First-principles data

DFT-PBEsol run on NbSiC2 [P3m1], at 8 GPa finished: computed band gap = 0.00 eV
revPBE+D3(BJ) run on MgGeN2 [R3m] (remark: doubtful: the gap is so narrow that the bands may be crossed or inverted) finished: computed smallest direct gap = 0.139 eV [measured: MgGeN2 (Pna21): band gap 4.28 eV (film, optical transmittance)]
PET-OMAD-S (machine-learned potential) run on CdCu2GeTe4 [I-4], +0.75% biaxial strain in the (110) plane finished: volume = 28.4 Å³ per atom
DFT-PBEsol run on α-V2O5 [Pmmn], -3.6% biaxial strain in the (001) plane finished: hole mass (harmonic mean over directions) = 3.260 m_e, energy relative to the unstrained cell = 25.09 meV/atom, mean in-plane stress, positive in tension = -8.781 GPa
DFT-PBEsol run on HfNi6Ge3Si3 [P-6m2], -2.25% biaxial strain in the (0001) plane finished: computed band gap = 0.00 eV
DFT-HSE06 run on tetragonal TiBaO3 [P4mm], +3% biaxial strain in the (110) plane, other dimensions held finished: computed smallest direct gap = 3.653 eV [measured: unstrained TiBaO3 (P4mm): smallest direct gap 3.05 eV (298 K, optical absorption)]
SevenNet-0 (machine-learned potential) run on NiMnCaP2 [I-4m2] (remark: doubtful: it relaxed to a cell whose proportions differ from the given one's by over 8%) finished: bulk modulus = 126 GPa
DFT-PBE run on HfNbO4 [P-4m2], +1.5% uniaxial strain along [100] finished: density of states within about 0.2 eV of the Fermi level = 0.659 states/eV per atom
MACE-MPA-0 (machine-learned potential) run on NiCo2Fe2 [I4mm], +2.4% shear strain between [110] and [001] finished: energy relative to the unstrained cell = 2.721 meV/atom, shear stress = 3.137 GPa
DFT-r2SCAN run on cubic CdTe (remark: doubtful) finished: volume = 35.3 Å³ per atom [measured: volume 34.01 Å³/atom (diffraction)]
PET-OMat-S (machine-learned potential) run on Co3Rh [P-6m2] finished: volume = 11.8 Å³ per atom
optB86b-vdW run on Zr3WTe8 [P-6m2] finished: density of states within about 0.4 eV of the Fermi level = 0.435 states/eV per atom
WC run on Heusler MnCo2Sb [Fm-3m] finished: mean Fermi velocity = 3.416 10⁵ m/s, largest spin moment on one atom = 3.303 μB
DFT-PBE run on YCoNi4 [Cmmm] (remark: doubtful: it includes the strain energy of another functional's geometry) finished: formation energy = -0.25 eV per atom
DFT-r2SCAN run on PbNbS2 [P6_3/mmc] finished: density of states within about 0.2 eV of the Fermi level = 0.323 states/eV per atom
PET-OMAD-S (machine-learned potential) run on SnMgN2 [R3m] (remark: without LO-TO splitting) finished: highest zone-center phonon frequency = 663 cm⁻¹
HSE06@PBE run on ordered Na0.5Li2.5P [P3m1], -1% biaxial strain in the (0001) plane finished: computed smallest direct gap = 2.356 eV
DFT-PBEsol run on Sc2YTiO6 [P4/mmm] finished: density = 4.322 g/cm³, mean distance to the nearest neighbour = 2.138 Å, lattice constant a = 3.957 Å, lattice constant c = 7.916 Å, mean distance from the Ti site to its 12 nearest neighbours = 2.812 Å
SevenNet-0 (machine-learned potential) run on ordered Cd0.5Zn0.5S0.5Se0.5 [Pmm2], -0.8% biaxial strain in the (001) plane finished: volume = 24.7 Å³ per atom
PET-OMat-S (machine-learned potential) run on α-cristobalite SiO2 [P43212], +1% uniaxial strain along [110] finished: volume = 15.5 Å³ per atom [measured: unstrained SiO2 (P41212): volume 14.36 Å³/atom (301 K, diffraction)]
PBE0@PBE run on CdMg2PAs [P3m1] finished: computed smallest direct gap = 1.805 eV
DFT-PBEsol run on NiCuIn4 [I422] finished: volume = 18.5 Å³ per atom
DFT-r2SCAN run on ZrN [P6_3/mmc], +1% uniaxial strain along [0001], other dimensions held (remark: without LO-TO splitting) finished: highest zone-center phonon frequency = 452 cm⁻¹
DFT-HSE06 run on CrMo3N4 [C2/m] finished: computed band gap = 0.00 eV
HSE06@PBE run on SrGeS3 [R3m] finished: computed band gap = 0.54 eV
DFT-r2SCAN run on cubic TiCaO3 finished: bulk modulus = 195 GPa [measured: TiCaO3 (GdFeO3-type perovskite, Pnma): bulk modulus 171 GPa (isothermal, from high-pressure compression)]
DFT-PBEsol run on ordered CsCuCl1.5Br1.5 [Cm] finished: lattice constant a = 12.56 Å, lattice constant b = 7.175 Å, lattice constant c = 6.190 Å, density = 4.400 g/cm³, mean distance to the nearest neighbour = 2.606 Å, β of the conventional cell = 91.84 °
DFT-PBE run on cubic perovskite HfPbO3 finished: volume = 14.2 Å³ per atom [measured: HfPbO3 (Pbam): volume 14.12 Å³/atom (diffraction)]
DFT-r2SCAN run on rock salt CsCl finished: lattice constant a = 7.005 Å, density = 3.253 g/cm³, mean distance to the nearest neighbour = 3.502 Å [measured: a = 6.94 Å (β, NaCl type), density 3.23 g/cm³ (halite type, high-temperature phase)]
DFT (LDA) run on TiPbBr6 [P312] finished: formation energy = -1.37 eV per atom
DFT-PBE run on BiSb [P4/mmm] finished: volume = 32.8 Å³ per atom
DFT-PBEsol run on PbCdSe2 [R-3m] finished: shear modulus (Hill average) = 24.78 GPa, Young's modulus (Hill average) = 65.67 GPa, elastic constant C11 = 94.17 GPa, elastic constant C12 = 45.87 GPa, elastic constant C13 = 49.08 GPa